Computed values

rigid-ion Morse (force field) gives Ba3SnTi2O9 (space group No. 123) (P = 4 GPa) a volume of 12.9 Å³/atom. HSE06@PBE gives GeSi2N4 (space group No. 6) (-3.6% (100) biaxial strain, out-of-plane dimension fixed) a calculated smallest direct gap of 5.961 eV. PBEsol gives ordered Hf0.25Ti0.75Se2 (space group No. 121) (lattice parameters set to HfZr3Se8 values) a mean distance to the nearest neighbour of 2.551 Å and a mean distance from the Ti site to its first shell of neighbours of 2.800 Å. r2SCAN predicts that cubic BaTiO3 (space group Pm-3m) (-3.6% uniaxial strain along [110]) has a volume of 12.5 Å³/atom. In experiments on unstrained BaTiO3 (Pm-3m), the volume is 13.14 Å³/atom (298 K, diffraction). PBEsol gives ScInGa2O6 (space group No. 146) a formation energy of -2.24 eV/atom. PET-OMat-S (machine-learned potential) predicts that NiPdGeSi (space group No. 6) has a lowest optical phonon at the zone centre (negative if imaginary) of 102.8 cm⁻¹. r2SCAN gives ordered Ta0.5Nb0.5O2 (space group No. 14) a formation energy of -2.83 eV/atom. PBE predicts that VPt3Se8 (space group No. 164) (uniaxial strain ε = +2% along [1-100]) has a density of states within about 0.4 eV of the Fermi level of 0.384 states/eV per atom, a spin polarisation near the Fermi level of 43.64 % and a largest spin moment on one atom of 2.088 μB. LDA predicts that ordered Ge0.5Si2Sn0.5C2 (space group No. 156) (+2% (10-10) biaxial strain, out-of-plane dimension fixed) has a density of states within about 0.2 eV of the Fermi level of 0.109 states/eV per atom. WC predicts that MgZrN2 (space group R-3m) has a calculated band gap of 1.02 eV. PBEsol gives NaTlSb2Se4 (space group No. 12) (under uniaxial strain of +2% in the [001] direction, other dimensions fixed) a mean distance to the nearest neighbour of 2.866 Å, a shortest distance from Na to its first shell of neighbours of 3.052 Å and a longest distance from Na to its first shell of neighbours of 3.054 Å. Stillinger-Weber (force field) gives Hg2Zn5S6Se (space group R3m) (-2.25% biaxial strain in the (0001) plane) an energy relative to the unstrained cell of 7.106 meV/atom and a mean in-plane stress, positive in tension of -2.195 GPa. PET-MAD-S 1.6 (machine-learned potential) gives In6N5P (space group No. 8) a volume of 17.0 Å³/atom. MACE-MPA-0 (machine-learned potential) gives Cd3HgZnSe5 (space group Cm) a formation energy of -0.56 eV/atom. PBEsol gives Ga3P2As (space group No. 9) a volume of 20.9 Å³/atom. PBEsol predicts that Fe3Sn (space group No. 221) has an elastic Debye temperature of 396.9 K. LDA gives Al2NP (space group No. 160) (uniaxial strain ε = +0.5% along [1-100]) a volume of 14.6 Å³/atom. PBE gives ordered In0.25Sc0.25Al0.5N (space group No. 156) (lattice parameters set to InGaAl2N4 values) a mean distance to the nearest neighbour of 1.927 Å and a mean distance from the Sc site to its 4 nearest neighbours of 2.035 Å. LDA gives YScN2 (space group P3m1) (+3% uniaxial strain along [0001]) a calculated band gap of 0.00 eV. PBE gives Ga2AlSbAs2 (space group No. 6) a lowest optical phonon at the zone centre (negative if imaginary) of 44.96 cm⁻¹. PBEsol gives MnFe2Ni3 (space group No. 123) a volume of 10.7 Å³/atom. MACE-MPA-0+D3(BJ) (machine-learned potential) predicts that CdHgZnTe3 (space group No. 8) has a lowest optical phonon at the zone centre (negative if imaginary) of 27.21 cm⁻¹. PBE predicts that SnPb2S3 (space group No. 139) (uniaxial strain ε = -1.5% along [001]) has an energy relative to the unstrained cell of 2.436 meV/atom and a uniaxial stress, positive in tension of -1.994 GPa. vdW-DF-C09 predicts that AlN (space group F-43m) (-2% biaxial strain in the (111) plane) (remark: without LO-TO splitting) has a highest zone-center phonon frequency of 688 cm-1. In experiments on AlN (F-43m), the highest zone-centre phonon is 646 cm⁻¹ (film, infrared spectroscopic ellipsometry). PBE gives defect chalcopyrite CdAl2Te4 (space group I-4) a calculated band gap of 1.65 eV. SevenNet-l3i5 (machine-learned potential) predicts that La2YAl3O9 (space group No. 164) (under uniaxial strain of +1.6% in the [11-20] direction, other dimensions fixed) has an energy relative to the unstrained cell of 3.080 meV/atom and a uniaxial stress, positive in tension of 5.609 GPa. SCAN gives lanthanum lutetium oxide (space group No. 156) (remark: doubtful) a mean electron effective mass of 1.18 m_e. LDA gives ordered Cd0.5Zn0.5S0.5Se0.5 (space group No. 156) (lattice parameters set to HgZnSSe values) a calculated smallest direct gap of 0.544 eV. As measured, Cd0.5Zn0.5S0.5Se0.5 (wurtzite, P63mc) has a band gap of 2.43 eV (film, 300 K, optical transmission). HSE06@PBE predicts that ordered PbZr0.5Hf0.5O3 (space group No. 99) (P = 7.5 GPa) has a calculated band gap of 3.23 eV. PBE predicts that V3Cu3B (space group No. 227) has a formation energy of 0.01 eV/atom. HSEsol gives Sr2HfFeO6 (space group No. 225) (ferromagnetic) a net magnetic moment of 0.20 μB/atom. PBEsol gives Y3Sc2InN6 (space group No. 156) a hole mass (harmonic mean over directions) of 0.422 m_e.